Computed values

At the DFT (r2SCAN) level, Mg2BeCd3Se6 (P3m1) shows a calculated density of 4.611 g/cc, a nearest-neighbor distance averaged over all atoms of 2.522 Å, a length of lattice vector a of 4.176 Å, a c of 20.71 Å and an average distance from the Se site to the atoms in its nearest-neighbour shell of 2.573 Å.
At the DFT (r2SCAN) level, ordered Ga2.5Al0.5N2As (Cm) shows a calculated density of 5.601 g/cc, a nearest-neighbor distance averaged over all atoms of 2.032 Å, a length of lattice vector a of 14.65 Å, a lattice constant b of 3.433 Å, a c of 7.031 Å and a β angle of the conventional unit cell of 102.9 °.
At the DFT (r2SCAN) level, ReRu3Co2 (Amm2) shows a calculated density of 13.33 g/cc, a nearest-neighbor distance averaged over all atoms of 2.576 Å, a length of lattice vector a of 4.164 Å, a lattice constant b of 2.657 Å, a c of 13.68 Å and an average of the 12 shortest interatomic distances from the Re site of 2.608 Å.
According to DFT (r2SCAN), NaBH4 (Cmcm) has a calculated density of 1.093 g/cc, a nearest-neighbor distance averaged over all atoms of 1.390 Å, a length of lattice vector a of 6.196 Å, a lattice constant b of 5.758 Å, a c of 6.442 Å and an average distance from the H site to the atoms in its nearest-neighbour shell of 1.219 Å. Experimentally, NaBH4 (phase not stated) has a density of 1.07 g/cm³ (298 K, cubic crystals).
At the DFT (PBEsol) level, Hf8Mo (I4/mmm) shows a calculated density of 13.61 g/cc, a nearest-neighbor distance averaged over all atoms of 2.897 Å, a length of lattice vector a of 10.58 Å, a c of 3.322 Å and an average distance from the Hf site to the atoms in its nearest-neighbour shell of 3.128 Å.
According to DFT (r2SCAN), NbRuSi (Pnma) has a calculated density of 8.333 g/cc, a nearest-neighbor distance averaged over all atoms of 2.499 Å, a length of lattice vector a of 6.347 Å, a lattice constant b of 3.842 Å, a c of 7.259 Å and an average of the 16 shortest interatomic distances from the Nb site of 2.993 Å.
According to DFT (PBEsol), CeRu2As2 (I4/mmm) has a calculated density of 9.332 g/cc, a nearest-neighbor distance averaged over all atoms of 2.577 Å, a length of lattice vector a of 4.142 Å, a c of 10.21 Å and an average of the 5 shortest interatomic distances from the As site of 2.456 Å. When it is measured, a = 4.17, c = 10.387 Å (300 K, powder XRD).
According to DFT (r2SCAN), Pt4CuAl3 (P2/m) has a calculated density of 13.60 g/cc, a nearest-neighbor distance averaged over all atoms of 2.604 Å, a length of lattice vector a of 4.509 Å, a lattice constant b of 2.824 Å, a c of 8.881 Å and a β angle of the conventional unit cell of 93.32 °.
At the DFT (r2SCAN) level, NbWRuCu5 (Pmm2) shows a calculated density of 10.83 g/cc, a nearest-neighbor distance averaged over all atoms of 2.571 Å, a length of lattice vector a of 3.679 Å, a lattice constant b of 3.957 Å, a c of 7.327 Å and an average of the 12 shortest interatomic distances from the Cu site of 2.665 Å.
According to DFT (r2SCAN), CaMgCu2Al2 (P-3m1) has a calculated density of 3.620 g/cc, a nearest-neighbor distance averaged over all atoms of 2.671 Å, a length of lattice vector a of 4.304 Å, a c of 7.016 Å and an average of the 3 shortest interatomic distances from the Cu site of 2.487 Å.
According to DFT (PBEsol), ordered Cd0.25Mg0.75S0.75Te0.25 (R3m) has a calculated density of 3.344 g/cc, a nearest-neighbor distance averaged over all atoms of 2.513 Å, a length of lattice vector a of 8.329 Å, a c of 10.14 Å and an average of the 4 shortest interatomic distances from the Mg site of 2.532 Å.
According to HSE06+D3, Sr2TeCl2 (R-3m) has a calculated density of 3.616 g/cc, a nearest-neighbor distance averaged over all atoms of 3.006 Å, a length of lattice vector a of 4.560 Å, a c of 28.60 Å and an average of the 3 shortest interatomic distances from the Cl site of 2.932 Å.
According to DFT (r2SCAN), SC16 GaAs ([110] axis strained uniaxially by -1%) has a calculated density of 5.729 g/cc, a nearest-neighbor distance averaged over all atoms of 2.411 Å, a shortest center-to-vertex distance in the As coordination polyhedron of 2.410 Å, a distance from As to its farthest first-shell neighbor of 2.510 Å and a strain averaged over the two transverse directions of 0.216 %. In the lab, unstrained GaAs (F-43m) shows a density of 5.3 g/cm³ (298 K).
According to DFT (PBEsol), CdVF6 (Fm-3m) (magnetic moments reversed on every other (001) plane) has a calculated density of 3.468 g/cc and a nearest-neighbor distance averaged over all atoms of 1.886 Å.
At the DFT (r2SCAN) level, Mg2CuO2Cl2 (I4/mmm) shows a calculated density of 3.296 g/cc, a nearest-neighbor distance averaged over all atoms of 2.212 Å, a length of lattice vector a of 3.692 Å, a c of 15.90 Å and an average of the 4 shortest interatomic distances from the Mg site of 2.295 Å.
At the hybrid DFT (HSE06) level, Cs2TlRhF6 (Fm-3m) shows a calculated density of 5.652 g/cc, a nearest-neighbor distance averaged over all atoms of 2.320 Å, a length of lattice vector a of 9.312 Å and an average of the 6 shortest interatomic distances from the Tl site of 2.669 Å.
At the DFT (r2SCAN) level, In5Al2Sb7 (I-4m2) shows a calculated density of 5.242 g/cc, a nearest-neighbor distance averaged over all atoms of 2.782 Å, a length of lattice vector a of 4.560 Å, a c of 45.11 Å and an average of the 4 shortest interatomic distances from the In site of 2.824 Å.
At the DFT (r2SCAN) level, IrAu5 (C2/m) shows a calculated density of 19.22 g/cc, a β angle of the conventional unit cell of 103.7 ° and an average of the 12 shortest interatomic distances from the Ir site of 2.856 Å.
According to DFT (r2SCAN), ordered HfSn0.5Si0.5O4 (Imm2) has a calculated density of 7.835 g/cc, a nearest-neighbor distance averaged over all atoms of 1.906 Å, a length of lattice vector a of 6.542 Å, a lattice constant b of 6.636 Å, a c of 6.168 Å and an average of the 6 shortest interatomic distances from the Hf site of 2.068 Å.
According to DFT (r2SCAN), Zr2FeCoNi2GaAl (Pmm2) has a calculated density of 7.537 g/cc, a nearest-neighbor distance averaged over all atoms of 2.624 Å, a length of lattice vector a of 4.300 Å, a lattice constant b of 4.305 Å, a c of 6.087 Å and an average of the 8 shortest interatomic distances from the Zr site of 2.635 Å.
According to DFT (r2SCAN), LaCrSe3 (R-3) has a calculated density of 6.046 g/cc, a nearest-neighbor distance averaged over all atoms of 2.620 Å, a length of lattice vector a of 7.185 Å, a c of 15.77 Å and an average of the 2 shortest interatomic distances from the Se site of 2.537 Å.
According to hybrid DFT (HSE06), SrHOCl (P3m1) has a calculated density of 3.036 g/cc, a nearest-neighbor distance averaged over all atoms of 1.832 Å, a length of lattice vector a of 4.101 Å, a c of 5.261 Å and a min. NN distance for Sr of 2.489 Å.
According to DFT (PBEsol), Sr2CuPAs (Cmc21) has a calculated density of 4.485 g/cc, a nearest-neighbor distance averaged over all atoms of 2.589 Å, a length of lattice vector a of 4.078 Å, a lattice constant b of 16.58 Å, a c of 7.552 Å and an average of the 4 shortest interatomic distances from the Cu site of 2.527 Å.
According to DFT (r2SCAN), Y6HgIn5 (Cmmm) has a calculated density of 6.868 g/cc, a nearest-neighbor distance averaged over all atoms of 3.230 Å, a length of lattice vector a of 5.316 Å, a lattice constant b of 15.94 Å, a c of 7.463 Å and an average of the 8 shortest interatomic distances from the Hg site of 3.229 Å.